Calculations on Hf2SnS3Te3 (P3m1) with rVV10 yield a mean atomic volume of 27.3 A^3/atom.
Calculations on Gd3YIr6Ga2 intermetallic (R3m) with SevenNet-l3i5 (machine-learned potential) yield an aggregate shear-wave velocity VS of 1.731 km s⁻¹ and a θD from the mean sound velocity of 220.8 K.
With r²SCAN, we obtain for Ge4 Hf1 Ta2 V4 Zr1 (I4mm) a mean atomic volume of 15.8 A^3/atom.
Calculations on HfSe2 (R-3m) with HSE06 yield a calculated lowest direct bandgap of 2.229 eV. When HfSe2 (1T, P-3m1) is measured, the smallest direct gap is 2.02 eV (reflectivity).
Calculations on RuCoNiAl3 intermetallic (P4mm) (-2% biaxial strain in the (110) plane) with HSE06 yield a mean atomic volume of 11.7 A^3/atom.
Calculations on TaNbMo4 intermetallic (P-3m1) with r²SCAN yield an enthalpy of formation of -0.10 eV/atom.
With DSH, we obtain for LaFBr2 (P63/mmc) (-1.5% uniaxial strain along [11-20]) a calculated Eg of 6.45 eV.
With PET-OMAD-S (machine-learned potential), we obtain for Ta3Mo intermetallic (Fm-3m) an enthalpy of formation of -0.06 eV/atom.
Calculations on Mg4InGaBi2N8 (Pm) with optB88-vdW yield a conduction-band effective mass of 0.09 m₀.
With r²SCAN, we obtain for Mg2NiAu intermetallic (Fm-3m) a mean atomic volume of 15.6 A^3/atom.
Calculations on magnesium zinc oxide (Mg2ZnO3) (Immm) with HSE06+BSE yield a n(589 nm) with excitonic effects of 1.962.
With HSE06, we obtain for LiTiIrSn (F-43m) (on the lattice of LiHfIrSn) a calculated Eg of 1.68 eV.
Calculations on iron monogermanide (Pm-3m) with LDA (remark: doubtful) yield a density of states within about 0.4 eV of the Fermi energy of 0.619 states/eV per atom.
Calculations on Sc3Rh2In3 intermetallic (P-62m) with r²SCAN yield a calculated Eg of 0.00 eV.
Calculations on Cs1 S3 Si1 (P-1) (on the lattice of CsSiSe3) with PBEsol (remark: without LO-TO splitting) yield a top zone-centre optical mode of 641 cm⁻¹.
Calculations on kesterite copper zinc tin selenide (I-4) with LDA (remark: without LO-TO splitting) yield a top zone-centre optical mode of 228 cm⁻¹. As measured, Cu2ZnSnSe4 (I-4) has a highest zone-centre phonon of 236 cm⁻¹ (powder, Raman).
Calculations on magnesium copper selenide (MgCu2Se2) (R-3m) with PBEsol yield an elastic constant C33 of 177.0 GPa, an elastic constant C44 of 25.48 GPa, a νH of 0.323, a polycrystalline longitudinal sound velocity of 4.513 km s⁻¹, an aggregate shear-wave velocity VS of 2.306 km s⁻¹ and a θD from the mean sound velocity of 295.3 K.
Calculations on Mg3 Pb1 S1 Se2 Te1 (Cm) with r²SCAN yield an average ε∞ of 5.596 and a zero-frequency electronic refractive index (directional average) of 2.366.
Calculations on InTeS (Cmcm) (at 1.5 GPa) with HISS yield a mean atomic volume of 25.3 A^3/atom.
Calculations on VMo3 intermetallic (Fm-3m) with HSE06 yield an enthalpy of formation of -0.11 eV/atom.
With r²SCAN, we obtain for TiAu5 intermetallic (Cmmm) (remark: without LO-TO splitting) a top zone-centre optical mode of 203 cm⁻¹.
Calculations on scandium aluminum gallium nitride (Sc4AlGaN2) (P-6m2) (on the lattice of Sc4InGaN2) with HSE06 yield a density of states within about 0.2 eV of the Fermi energy of 0.427 states/eV per atom.
Calculations on Ta2Ru2IrCo3 intermetallic (C2/m) with r²SCAN yield an average nearest-neighbor distance at the 12-coordinate Ir site of 2.661 angstrom.
Calculations on Na2TlSbSe4 (I-42m) with HSE06 (remark: doubtful) yield a conduction-band effective mass of 3.51 m₀.